We ran HSE06 on AgSc₄AlSe₈ [P4̄2m] (-1.2% [100] uniaxial strain) and found that its unit cell dimension c is 11.53 Å, its density ρ is 3.820 g/cm^3, its mean nearest-neighbour (NN) spacing is 2.489 Å, its d_min(Ag–first shell) is 2.677 Å, its longest Ag–X distance (X = first-shell neighbor) is 2.677 Å and its strain averaged over the two transverse directions is 0.501 %.

We ran r2SCAN on Ba₂IrO₄ [I4/mmm] (+1.6% (100) biaxial strain) and found that its unit cell dimension c is 13.57 Å, its density ρ is 8.054 g/cm^3, its mean nearest-neighbour (NN) spacing is 2.235 Å, its d_min(Ir–first shell) is 1.980 Å, its longest Ir–X distance (X = first-shell neighbor) is 2.074 Å and its relative change in the (100) interplanar spacing is -1.254 %. Experiment gives unstrained Ba2IrO4 (K2NiF4-type layered perovskite, tetragonal, I4/mmm) a = 4.03, c = 13.333 Å.

We ran r2SCAN on Zr₅Ru₄In [P4/mmm] (+2.4% [100] uniaxial strain) and found that its unit cell dimension c is 17.18 Å, its density ρ is 8.768 g/cm^3, its mean nearest-neighbour (NN) spacing is 2.856 Å, its d_min(Zr–first shell) is 2.821 Å, its longest Zr–X distance (X = first-shell neighbor) is 3.321 Å and its strain averaged over the two transverse directions is -0.706 %.

We ran r2SCAN on PbSnTe₂ [P4/mmm] (-0.75% (001) biaxial strain) and found that its unit cell dimension c is 6.473 Å, its density ρ is 7.267 g/cm^3, its mean nearest-neighbour (NN) spacing is 3.203 Å, its d_min(Pb–first shell) is 3.203 Å, its longest Pb–X distance (X = first-shell neighbor) is 3.236 Å and its relative change in the (001) interplanar spacing is 0.037 %.

We ran PBEsol on MnPd [P4/mmm] (+1% biaxial strain in the (001) plane) (remark: not the ground state; doubtful) and found that its unit cell dimension c is 3.347 Å. When unstrained MnPd (P4/mmm) is measured, a = 2.877, c = 3.585 Å (diffraction).

We ran r2SCAN on CrRhPtPd [P4mm] (-1.5% (100) biaxial strain) and found that its unit cell dimension c is 7.619 Å, its density ρ is 13.57 g/cm^3, its mean nearest-neighbour (NN) spacing is 2.627 Å, its d_min(Pd–first shell) is 2.673 Å, its longest Pd–X distance (X = first-shell neighbor) is 2.811 Å and its relative change in the (100) interplanar spacing is 1.009 %.

When BaRh₂Sn [R3̄m] is calculated with r2SCAN (remark: doubtful), the unit cell dimension c is 16.77 Å.

We ran HSE06 on calcium fluorosilicate [R3̄] and found that its unit cell dimension c is 13.69 Å, its mean nearest-neighbour (NN) spacing is 1.763 Å, its d_min(F–first shell) is 1.692 Å and its longest F–X distance (X = first-shell neighbor) is 1.692 Å. In experiments on CaSiF6 (R-3), a = 5.35, c = 13.583 Å (laboratory powder X-ray diffraction).